## NbWS4 (P-6m2)
rVV10 results
remark: without LO-TO splitting
highest optical phonon frequency at Γ: 398 cm^-1

## Ni4W (I4/mmm)
r²SCAN results
remark: without LO-TO splitting
highest optical phonon frequency at Γ: 282 cm^-1

## BiHgCsBr3Cl3 (P1)
MACE-MPA-0 (machine-learned potential) results
remark: without LO-TO splitting
highest optical phonon frequency at Γ: 234 cm^-1

## PbIn2Br2I2 (C2/m), +2.4% biaxial strain in the (100) plane
r²SCAN results
remark: without LO-TO splitting
highest optical phonon frequency at Γ: 112 cm^-1

## MoWTaHf (Pmmm)
HSEsol results
remark: without LO-TO splitting
highest optical phonon frequency at Γ: 210 cm^-1

## Zn3Cd2S2Se3 (Imm2), -1.5% uniaxial strain along [010]
PBEsol results
remark: without LO-TO splitting
highest optical phonon frequency at Γ: 301 cm^-1

## Heusler GaMnCo2, +1% biaxial strain in the (111) plane
PBEsol results
remark: without LO-TO splitting
highest optical phonon frequency at Γ: 273 cm^-1
expt.: GaMnCo2 (Fm-3m): highest zone-centre phonon = 260 cm⁻¹ (film, room-temperature infrared reflectance and transmittance)

## FeCaO4 (I-4), on the lattice of CaRuO4
SevenNet-0 (machine-learned potential) results
remark: without LO-TO splitting
highest optical phonon frequency at Γ: 608 cm^-1

## PbAg2Br4 (C2/m), +0.75% biaxial strain in the (010) plane
GFN1-xTB (tight binding) results
remark: doubtful: it relaxed to a cell whose proportions differ from the given one's by over 8%; without LO-TO splitting
highest optical phonon frequency at Γ: 176 cm^-1

## RhAlI6 (C2)
SevenNet-0+D3(BJ) (machine-learned potential) results
remark: without LO-TO splitting
highest optical phonon frequency at Γ: 213 cm^-1

## Cd2HgZnSe3S (Pmm2), -1.2% biaxial strain in the (001) plane
r²SCAN results
remark: without LO-TO splitting
highest optical phonon frequency at Γ: 269 cm^-1

## Ca6S5Se (C2/m), at 4 GPa
PBEsol results
remark: without LO-TO splitting
highest optical phonon frequency at Γ: 292 cm^-1